## Tl2Ga2S3Te in P3m1
evGW0@r2SCAN results
calculated VBM–CBM gap: 0.71 eV

## trigonal HgZn7S6Te2 in P3m1, (0001) biaxial strain, ε = +3%
GGA-PBEsol results
lowest q = 0 optical phonon frequency ν_opt (minus sign if imaginary): 21.87 1/cm
mean κ_lat (T = 300 K): 3.224 W/m·K
in-plane (⊥ c) lattice thermal conductivity at room temperature: 3.842 W/m·K
average lattice thermal conductivity of the isotopically pure crystal at room temperature: 3.288 W/m·K

## rhombohedral Ca4SeTe3 in R3m
GGA-PBEsol results
E_f: -1.43 eV per atom

## monoclinic TaTiHf3NbSi4 in Pm
GGA-PBEsol results
v_L (polycrystal): 5.774 km/s
isotropic aggregate V_S: 3.434 km/s
Debye temperature from elastic constants: 445.5 K

## monoclinic SrPb2SiCl2 in C2/m
r2SCAN meta-GGA results
maximum zone-centre vibrational frequency of the computational cell: 320.5 1/cm

## tetragonal Sc3NiCu2 in P4/mmm
HSE06 hybrid DFT results
electronic DOS in a window of about ±0.2 eV centered on the Fermi energy: 0.593 states/eV per atom

## Ti3V3C2N4 in P3m1
GGA-PBEsol results
electronic DOS in a window of about ±0.4 eV centered on the Fermi energy: 0.469 states/eV per atom
arithmetic mean of the Voigt and Reuss shear moduli: 203.9 GPa
VRH-averaged elastic modulus E: 502.0 GPa
single-crystal elastic constant C11: 577.0 GPa
single-crystal elastic constant C12: 180.0 GPa
single-crystal elastic constant C13: 179.8 GPa

## tetragonal HfTiZn2 in P4mm, lattice fixed to that of HfTiAg2
r2SCAN meta-GGA results
average nearest-neighbor distance: 2.803 Å
mean first-shell distance at the Zn site: 2.948 Å

## m-GaTe
HSE06+D3(BJ) results
calculated VBM–CBM gap: 1.68 eV
experiment: band gap 1.66 eV (monoclinic layered, photoluminescence)

## tetragonal Sb2CrO2S3 in I4/mmm
r2SCAN meta-GGA results
density: 5.487 g/cm3
average nearest-neighbor distance: 2.314 Å
a: 3.610 Å
lattice parameter c: 19.68 Å
mean first-shell distance at the S site: 2.486 Å

## trigonal YCu2As2 in P-3m1
r2SCAN meta-GGA results
electronic DOS in a window of about ±0.2 eV centered on the Fermi energy: 0.450 states/eV per atom
free-carrier plasma energy averaged over all directions: 4.755 eV
basal-plane Drude plasma energy ħω_p: 4.750 eV
intraband plasma frequency ω_p (E ∥ c): 4.766 eV
ρ × λ (directional average): 13.71 10⁻¹⁶ Ω m²
(ρλ)_ab: 13.97 10⁻¹⁶ Ω m²

## tetragonal MnFe2Al3 in P4/mmm
SOGGA results
lowest q = 0 optical phonon frequency ν_opt (minus sign if imaginary): 177.6 1/cm